Computed values

intermetallic LuNi5 (P6/mmm, No. 191), +3% uniaxial deformation along [0001]; DFT-PBEsol; V/N 12.9 Å3/atom [expt.: unstrained LuNi5 (P6/mmm): volume 13.39 Å³/atom (diffraction)]
NpCl4 (neptunium tetrachloride) (I41/amd, No. 141); DFT (r2SCAN); heat of formation -2.10 eV/atom [expt.: formation enthalpy -992 kJ/mol (tetragonal, 298 K)]
Zr3PtGa5 (P-62m); MACE-MPA-0 (machine-learned potential); C44 87.34 GPa; Poisson's ratio (Voigt–Reuss–Hill average) 0.316; longitudinal sound speed in the polycrystalline material 4.761 km/s; transverse sound velocity vt of the polycrystalline aggregate 2.469 km/s; elastic Debye temperature θD 315.7 K
intermetallic Ni3Cd4 (R-3m, No. 166); DFT (r2SCAN); DOS near EF (about ±0.2 eV) 0.503 states/eV per atom
Sr2CdZnO2Se2 (P3m1, No. 156); DFT-PBEsol; V/N 21.3 Å3/atom
CaH2 (Fm-3m), -0.5% biaxial strain in the (001) plane; DFT-PBEsol; V/N 12.8 Å3/atom [expt.: unstrained CaH2 (Pnma): volume 12.23 Å³/atom (293 K, diffraction)]
CsClF6 (R-3); DFT-PBEsol; heat of formation -1.32 eV/atom
C8H18N2O4 (C2/m), at 1 GPa; PET-OMat-S+D3(BJ) (machine-learned potential); frequency of the lowest Γ-point optical mode (negative values denote imaginary frequencies) -106.4 cm^-1